First-principles data

| formula | space group | case | functional | remark | result | lab value |
|---|---|---|---|---|---|---|
| Sc2S3-type lutetium(III) selenide | - | - | DFT-PBEsol | - | formation energy -1.81 eV per atom | - |
| thallium silver fluoride TlAgF<sub>4</sub> | I4/mcm | - | DFT-r2SCAN | - | net magnetic moment 0.00 μB per atom | - |
| WMn8Ni | P4/m | - | DFT-r2SCAN | - | volume 14.2 Å³ per atom | - |
| magnesium chromium vanadium oxide MgCr<sub>2</sub>VO<sub>6</sub> | R3 | - | DFT-PBE | - | volume 9.9 Å³ per atom | - |
| cesium orthoborate | Cc | no spin | DFT-PBE | - | calculated band gap 1.69 eV | - |
| Ti2GeO6 | C2 | - | DFT-HSE06 | - | calculated band gap 5.86 eV | - |
| EuYON | P4/mmm | - | DFT-r2SCAN | the magnetic order is undecided | net magnetic moment 0.00 μB per atom | - |
| lithium iron fluoride Li<sub>2</sub>FeF<sub>4</sub> | C2 | - | r²SCAN+U | the magnetic order is undecided | net magnetic moment 0.57 μB per atom | - |
| ytterbium scandium arsenide YbScAs | P-62m | - | DFT-r2SCAN | - | density 7.29 g/cm³; energy above competing phases 78 meV/atom; cohesive energy 4.05 eV/atom; states at Fermi level 0.65 per eV per atom | - |
| Cu<sub>4</sub>SiAs<sub>2</sub>P<sub>6</sub> | P-1 | - | a learned potential, quasi-harmonic to first order, on a structure that the potential relaxed and DFT didn't | - | mean linear thermal expansion at 300 K by a learned potential 10.7 10⁻⁶/K; mean linear thermal expansion from 300 to 1000 K by a learned potential 11.6 10⁻⁶/K; mean Grüneisen parameter at 300 K by a learned potential 1.35; thermal pressure coefficient at 300 K by a learned potential 2.87 MPa/K | - |
| cerium monosilicide | Pnma | - | DFT-r2SCAN | the magnetic order is undecided | largest atomic moment 1.05 μB; magnetisation 0.00 T; size of the spin polarisation at Fermi level 0.0 %; lead of parallel spins over the best other order -2 meV per magnetic atom | saturation moment per atom 0.875 μB (orthorhombic FeB-type, single crystal) |
| CoAsO<sub>4</sub> | Imma | - | r²SCAN+U | - | calculated least direct gap 1.71 eV | - |
| Lu2Y2Hf3O12 | P-1 | - | DFT-PBE | - | volume 13.2 Å³ per atom | - |
| CsIr(PO4)2 | C2/m | - | DFT-r2SCAN | - | volume 15.3 Å³ per atom | - |
| cobalt gallium germanide Co<sub>6</sub>Ga<sub>5</sub>Ge<sub>3</sub> | R3m | - | DFT-r2SCAN | - | volume 12.7 Å³ per atom | - |
| cobalt vanadium oxide Co<sub>3</sub>V<sub>3</sub>O<sub>8</sub> | R-3m | - | DFT-r2SCAN | - | density 5.25 g/cm³ | - |